Computed values

PBE predicts that a 2D slab of In2TeS has an average nearest-neighbor distance of 2.635 Å, a thickness between the outermost atoms of 3.943 Å, a lattice parameter a of 5.967 Å, a lattice parameter b of 8.269 Å, a mean S–neighbor distance (3 nearest neighbors) of 2.573 Å and a mean Te–neighbor distance (3 nearest neighbors) of 2.887 Å. LDA gives HfSc2SrGe2 (I4mm, tetragonal) an electronic density of states near the Fermi level (within about 0.2 eV) of 1.240 states/eV per atom. PBEsol gives HfTi2CN2 (P3m1, trigonal) an electronic density of states near the Fermi level (within about 0.4 eV) of 0.350 states/eV per atom. HSE06@PBE gives niobium on the tantalum site (Nb_Ta) in baddeleyite-type TaNO (1 in 8) a calculated largest E_g near the Fermi energy of 3.212 eV and a calculated E_LUMO − E_HOMO of 3.212 eV. As measured, undoped TaNO (P21/c) has a band gap of 2.4 eV (powder, diffuse reflectance). rev-vdW-DF2 gives a 2D slab of SnSO4 (tin(II) sulfate) (Pnma, orthorhombic) (2 layers) a calculated direct band gap of 3.865 eV. PBE gives a neutral vacancy on the boron sublattice (V_B) in zircon-type BNbO4 (36-atom cell) (remark: doubtful: the moment doesn't fit the electron count, so bands are partly filled on this k-mesh) a total spin magnetic moment of the cell of 2.849 μ_B and a max. atomic spin moment m_s of 0.533 μ_B. rigid-ion Morse (force field) predicts that Sc4MgZnO8 (F-43m) has an elastic-constant Debye temperature T_D of 625.0 K. MACE-MPA-0 (machine-learned potential) predicts that a neutral germanium-on-silicon antisite defect (Ge_Si) (site 3 of 4) in Si2CGe (R3m, rhombohedral) (32-atom cell, from the pure elements) (remark: doubtful: it includes the strain energy of another functional's geometry) has an E_form of 0.29 eV. PBE+D3(BJ) gives a 2D slab of CuSr2O2I2 an electronic density of states near the Fermi level (within about 0.4 eV) of 0.161 states/eV per atom. SCAN predicts that a neutral gallium-on-phosphorus antisite defect (Ga_P) (site 3 of 4) in Ga3InP4 (R3m, rhombohedral) (32-atom cell) (remark: doubtful) has a total spin magnetic moment of the cell of 0.216 μ_B and a max. atomic spin moment m_s of 0.035 μ_B. revPBE predicts that a neutral tellurium-on-silver antisite defect (Te_Ag) in AgKTe (P4/nmm, tetragonal) (24-atom cell) (remark: doubtful) has a total spin magnetic moment of the cell of 0.332 μ_B and a max. atomic spin moment m_s of 0.070 μ_B. vdW-DF-cx predicts that the (010) surface of Ru2PAs (Pmc2_1, orthorhombic) (13.0 Å film) (remark: doubtful: it includes the strain energy of another functional's geometry) has a specific surface energy of 2.40 J/m². LDA gives CdCr2Se4 (cadmium selenochromite) (I4_1/amd, tetragonal) a max. atomic spin moment m_s of 3.341 μ_B. PBE gives the (11-20) surface of VWHfC3 (P3m1, trigonal) (9.4 Å film) an average nearest-neighbor distance of 2.042 Å, a slab thickness between the outermost nuclei of 8.050 Å and a shortest interatomic distance of 1.843 Å. PBE gives ZrTiO4 (zirconium titanate) (Pmn2_1, orthorhombic) a lattice parameter a of 3.933 Å, a lattice parameter b of 6.281 Å and a c-axis length of 9.355 Å. r2SCAN+D3(BJ) gives Ga substituting for Si in HfSiN2O (P21) (1 in 6) (remark: doubtful: it includes the strain energy of another functional's geometry) a ΔE_sub of 4.39 eV.